Crystal	Space group	Theory	Remark	Result	observed
C15 HfCo2	Fd-3m	RPBE	-	unit-cell parameter a 6.950 Å	a = 6.918 Å (C15 Cu2Mg type)
hexagonal gallium(II) sulfide	-	vdW-DF-cx	-	V/N 21.6 A^3/atom	volume 21.57 Å³/atom (diffraction)
RhPb	P6/mmm	r2SCAN meta-GGA	-	V/N 21.0 A^3/atom	volume 20.61 Å³/atom (diffraction)
AgBiP2Se6	R-3	DFT (PBEsol)	-	heat of formation -0.17 eV atom⁻¹	-
Li2In2GeSe6	Cc	vdW-DF3-opt2	-	unit-cell parameter a 12.757 Å; b 7.438 Å; c-axis lattice parameter 12.728 Å; angle β between lattice vectors a and c 110.28 °	a = 12.723, b = 7.453, c = 12.67 Å (single crystal, 296 K, single-crystal diffraction, on the paper's own axes)
wolframite-type magnesium molybdate	-	B3LYP	-	V/N 11.1 A^3/atom	MgMoO4 (C2/m): volume 13.23 Å³/atom (293 K, diffraction)
cubic potassium manganese trifluoride	-	SCAN	-	V/N 14.5 A^3/atom	volume 14.70 Å³/atom (298 K, diffraction)
CaGeO3 perovskite	Pnma	DFT (PBE)	-	bulk elastic modulus 166 GPa	bulk modulus 194 GPa (orthorhombic perovskite, single crystal, high-pressure single-crystal X-ray diffraction)
rock-salt sodium iodide	-	HSE06 hybrid DFT	-	ε_s 7.9	static permittivity 7.28 (293 K)
inverse Heusler Fe2CoSi	F-43m	PBE+D3	-	heat of formation -0.43 eV atom⁻¹	-
tetragonal CsAuBr3 perovskite	I4/mmm	r²SCAN0	-	heat of formation -1.08 eV atom⁻¹	-
α-NbO2	I41/a	vdW-DF-cx	-	V/N 11.7 A^3/atom	volume 11.69 Å³/atom (diffraction)
orthorhombic perovskite lanthanum scandate	-	MS2	-	unit-cell parameter a 5.776 Å; b 8.085 Å; c-axis lattice parameter 5.659 Å	a = 5.794, b = 8.095, c = 5.678 Å (295 K, on the paper's own axes)
L12 ScPt3	-	r2SCAN meta-GGA	-	V/N 15.7 A^3/atom	volume 15.45 Å³/atom (diffraction)
C40 vanadium disilicide	-	r²SCANh	-	unit-cell parameter a 4.512 Å; c-axis lattice parameter 6.319 Å	a = 4.562, c = 6.359 Å (hexagonal, CrSi2 type)
B3 aluminum antimonide	-	r²SCAN+rVV10	of the electrons alone, at long wavelengths	real part of the refractive index 3.17; Δn 0.000	refractive index 3.4 (approximate)